Calculated properties

HfZr$_{3}$C$_{4}$ in Pm$\bar{3}$m, cubic by PET-OMat-S (machine-learned potential) → polycrystalline longitudinal sound velocity 7.367 km s⁻¹, v$_{t}$ (polycrystal) 4.446 km s⁻¹, Debye temperature (elastic) 623.7 K
α-GeTe in R3m, +1.6% biaxial strain in the (11-20) plane, other dimensions held by DFT-PBEsol → mean nearest-neighbor separation 2.834 Å, shortest Ge nearest-neighbour distance 2.834 Å, longest Ge–X distance (X = first-shell neighbor) 3.210 Å
HfTiRu2O8 in P2/m by DFT-r2SCAN (remark: doubtful: the average over energy may be far from the value at the Fermi level itself, and can even change the other way) → density of states N(E) averaged over approximately E$_{F}$ ± 0.4 eV 0.626 states/eV per atom
Hf$_{3}$Ta$_{2}$S$_{6}$Se$_{4}$ in P3m1, trigonal, (0001) biaxial strain, ε = -1.2% by PBE+D3(BJ) → a-axis lattice constant 3.501 Å, unit-cell edge length c 29.56 Å, crystallographic density D$_{x}$ 7.439 g/cc, mean nearest-neighbor separation 2.537 Å, shortest S nearest-neighbour distance 2.489 Å, longest S–X distance (X = first-shell neighbor) 2.508 Å
GeIn$_{2}$S$_{2}$Te$_{2}$, 2D form, using the GeBi$_{2}$S$_{2}$Te$_{2}$ cell parameters by DFT-PBE (remark: doubtful) → electron work function 5.45 eV
W2TaMoP4 in P-6m2, #187 by PW91 (remark: doubtful: it includes the strain energy of another functional's geometry) → formation energy from the elements -0.61 eV atom⁻¹
NbNi$_{5}$O$_{8}$ in C2/m, monoclinic by PBE+U → mean atomic volume 11.1 Å³/atom
MnF$_{2}$ in P4$_{2}$/mnm, tetragonal, using the NiF$_{2}$ cell parameters by DFT-PBE → mean nearest-neighbor separation 1.991 Å, mean distance between the manganese site and the 6 closest atoms 2.031 Å
SrCaHf$_{2}$O$_{6}$ in I$\bar{4}$2m, tetragonal, using the SrCaTi$_{2}$O$_{6}$ cell parameters by DFT-PBE → effective mass of electrons 0.89 m_e
Ba2SrTi3O9 in Cmmm by rigid-ion Morse (force field) → min. optical phonon freq. at Γ (imag. as negative) 91.30 1/cm
K$_{2}$Sb$_{2}$Al$_{2}$O$_{7}$ in P$\bar{3}$m1, trigonal, [1$\bar{1}$00], [0001] shear strain component = +2.4% by r2SCAN+D3(BJ)-ATM → E(ε) − E(0) 0.408 meV/atom, shear stress τ 0.325 GPa
SrCoSO$_{2}$ in P4/mmm, tetragonal by PET-OMat-S (machine-learned potential) → mean atomic volume 15.1 Å³/atom
Li$_{2}$TaNbS$_{6}$ in R3, rhombohedral, (0001) biaxial strain, ε = -1% by DFT-PBE → mean atomic volume 19.2 Å³/atom
rutile-type ZrO$_{2}$ by rSCAN → mean atomic volume 12.8 Å³/atom [expt.: ZrO2 (P21/c): volume = 11.72 Å³/atom (diffraction)]
SiO$_{2}$ in Pna2$_{1}$, orthorhombic by DFT-PBE → a-axis lattice constant 5.133 Å, b lattice parameter 7.110 Å, unit-cell edge length c 5.083 Å, crystallographic density D$_{x}$ 2.152 g/cc, mean nearest-neighbor separation 1.626 Å, shortest Si nearest-neighbour distance 1.626 Å [expt.: SiO2 (α-tridymite): density = 2.27 g/cm³ (298 K)]
BaSrHgAs$_{2}$ in P3m1, trigonal by PET-MAD-S 1.6 (machine-learned potential) → B$_{0}$ 40 GPa
BaCdAs$_{2}$O$_{7}$ in P$\bar{1}$, triclinic, biaxially strained by +3% in the (001) plane, cell otherwise fixed by CHGNet 0.3.0 (machine-learned potential) → E(ε) − E(0) 7.819 meV/atom, average in-plane stress (tensile positive) 2.271 GPa
AgZnCoF6 in P-31c, #163 by DFT-r2SCAN → computed lowest unoccupied minus highest occupied band energy on the Brillouin-zone sampling grid (can exceed the band gap, 0 if smaller than 0.1 eV) 0.00 eV
Mg$_{3}$Se$_{2}$S in Imm2, orthorhombic by DFT-PBE → Debye temperature (elastic) 280.6 K
SnGe7Se5Te3 in Pm, +1.5% biaxial strain in the (001) plane by DFT-HSE06 → computed band gap 1.05 eV
InGa3Al2N6 in Cm, +2% biaxial strain in the (001) plane by DFT-PBE → computed band gap 1.58 eV
CePtGa$_{3}$ in I$\bar{4}$m2, tetragonal by SevenNet-l3i5 (machine-learned potential) → formation energy from the elements -0.69 eV atom⁻¹
LaY$_{2}$AlO$_{6}$ in Pmn2$_{1}$, orthorhombic, using the LaLu$_{2}$AlO$_{6}$ cell parameters by DFT-r2SCAN → mean nearest-neighbor separation 1.982 Å, mean distance between the yttrium site and the 6 closest atoms 2.258 Å
FeCr$_{2}$Se$_{4}$ in Fd$\bar{3}$m, cubic, using the FeCr$_{2}$S$_{4}$ cell parameters by DFT-HSE06 → magnetization M 0.30 μB per atom
GaInO$_{3}$ in R$\bar{3}$, rhombohedral by SevenNet-0 (machine-learned potential) → mean atomic volume 11.6 Å³/atom [expt.: GaInO3 (P63/mmc): volume = 11.42 Å³/atom (diffraction)]
ZrPt in Pm$\bar{3}$m, cubic by PW91 → density of states N(E) averaged over approximately E$_{F}$ ± 0.2 eV 1.026 states/eV per atom, avg. Fermi velocity v$_{F}$ 5.492 10⁵ m/s
BaCoOSe in Cmcm, orthorhombic, (001) biaxial strain, ε = -1.2% by PET-OMat-S (machine-learned potential) → E(ε) − E(0) 2.498 meV/atom, average in-plane stress (tensile positive) -1.538 GPa
WMoN2 in P-3m1, on the lattice of TaMoN2 by DFT-PBE → mean nearest-neighbor separation 2.205 Å, mean distance between the tungsten site and the 6 closest atoms 2.201 Å
RuCo$_{2}$NiSi$_{8}$ in Pmmm, orthorhombic by DFT-r2SCAN → formation energy from the elements -0.38 eV atom⁻¹
InGa$_{2}$AlSb$_{4}$ in R3m, rhombohedral, under uniaxial strain of +1.5% in the [0001] direction by SevenNet-0 (machine-learned potential) → mean atomic volume 31.9 Å³/atom
zinc-blende GaN in F-43m by revTPSS → mean atomic volume 11.6 Å³/atom [expt.: GaN (P63mc): volume = 11.52 Å³/atom (diffraction)]
BiGaS$_{3}$ in R3c, rhombohedral by DFT-PBEsol (remark: doubtful) → low-frequency dielectric constant 37.4